First-principles data

formula, symmetry, case, measured, theory, remark, result
Al3N2P, P3m1, "neutral missing aluminum atom (site 6 of 6), 36-site supercell, all Δμ = 0 relative to the elemental phases", -, PET-OMat-S (machine-learned potential), -, formation enthalpy 0.71 eV
perovskite AlTi3C, -, "hafnium replacing titanium, 1/24 substitution", -, DFT (PBEsol), -, substitution energy E_sub 0.36 eV
wurtzite aluminum arsenide, P63mc, -, AlAs (F-43m): volume = 22.67 Å³/atom (diffraction), DFT (PBE), -, average volume per atom 23.5 Å^3/atom
KYF2I2, R3m, "Te substituting for I (6-fold site), 1 in 8", -, DFT-LDA, "doubtful: the moment doesn't fit the electron count, so bands are partly filled on this k-mesh", total spin magnetic moment of the cell 0.555 Bohr magnetons; largest local magnetic moment (spin contribution) 0.075 Bohr magnetons
ordered Mg2Si0.5Ge0.5, R-3m, -, -, DFT (PBE), -, enthalpy of formation -0.21 eV per atom
L21 SnFeRu2 (110), -, film thickness 4.3 Å, -, DFT (PBE), -, vacuum work function 4.37 eV
ordered Hf0.25Ti0.75 (100), Imm2, film thickness 6.0 Å, -, DFT (PBE), doubtful, electronic density of states near the Fermi level (within about 0.2 eV) 1.226 states/eV per atom
Sb2SSeTe, -, "neutral missing sulfur atom in a sheet, periodic cell with 35 atoms", -, DFT (PBEsol), -, thickness between the outermost atoms 6.779 Å; mean radial displacement of the defect's first coordination shell (positive outward) -0.043 Å; largest displacement of a host atom 0.064 Å
ordered Ga0.5Al0.5N, P3m1, "neutral missing aluminum atom, periodic cell with 36 atoms", -, DFT-LDA, "doubtful: the moment doesn't fit the electron count, so bands are partly filled on this k-mesh", total spin magnetic moment of the cell 1.724 Bohr magnetons; largest local magnetic moment (spin contribution) 0.335 Bohr magnetons
ordered SnS1.25Se0.75, R3m, "neutral missing selenium atom, periodic cell with 24 atoms", "undoped SnS1.25Se0.75 (alloy, P-3m1): optical gap = 1.71 eV (300 K, piezoreflectance)", HSE06 hybrid DFT, -, calculated max. energy gap near EF 0.686 eV; calculated HOMO-LUMO gap 0.686 eV
Cu2ZrHfSi4, P4mm, "neutral silicon-on-copper antisite, 32-site supercell, all Δμ = 0 relative to the elemental phases", -, DFT (PBE), -, formation enthalpy 0.10 eV
AlGaNP (11-20), P3m1, film thickness 3.5 Å, -, r2SCAN meta-GGA, -, ionization energy 5.79 eV
D022 titanium trialuminide (100), I4/mmm, film thickness 7.6 Å, -, DFT (PBEsol), -, vacuum work function 4.40 eV
MoSTe, -, freestanding sheet, -, DFT (PBEsol), doubtful, ionization energy 4.53 eV
WMo2S3Se3, Cm, "sheet, 1 layer", -, PBE+D3(BJ), doubtful, E_vac − E_CBM 3.95 eV
CoAl, R-3m, "(10-10) surface, 6.2 Å film", -, DFT (PBEsol), -, vacuum work function 4.35 eV
cuprite (cuprous oxide), -, "(111) surface, film thickness 7.3 Å", bulk Cu2O (Pn-3m): band gap = 2.02 eV, HSEsol, -, calculated minimum direct band gap 2.002 eV
ZrTiSi2, Pmc21, "(010) surface, 10.4 Å film", -, DFT (PBE), -, electronic density of states near the Fermi level (within about 0.2 eV) 0.746 states/eV per atom
ordered Si0.5Ge0.5, R3m, "neutral missing germanium atom (next to 1 Ge and 3 Si), in-plane biaxial strain of +0.5%, (0001) orientation (pseudocubic {111}), 32-atom simulation cell, Si-rich growth conditions", -, DFT (PBEsol), -, formation enthalpy 3.44 eV
SnSi11, P1, -, -, RPBE, -, average volume per atom 21.9 Å^3/atom
alpha-germanium selenide, -, "freestanding sheet, 2-layer slab", "GeSe (Pnma): band gap = 1.26 eV (nanostructure, 4 layers, diffuse reflectance)", PBE0@PBE, -, calculated band gap Eg 2.08 eV
TiHf3S4Se4, P3m1, "neutral sulfur-on-selenium antisite (site 1 of 4), 48-site supercell, all Δμ = 0 relative to the elemental phases", -, PBE+D3(BJ), -, formation enthalpy -0.58 eV
ordered ZrS1.5Se0.5, P3m1, "phosphorus replacing sulfur (site 2 of 3), 1/12 substitution", -, DFT-LDA, -, substitution energy E_sub 2.08 eV
AlGaScN3 (010), Imm2, film thickness 8.8 Å, -, r2SCAN meta-GGA, -, ionization energy 4.65 eV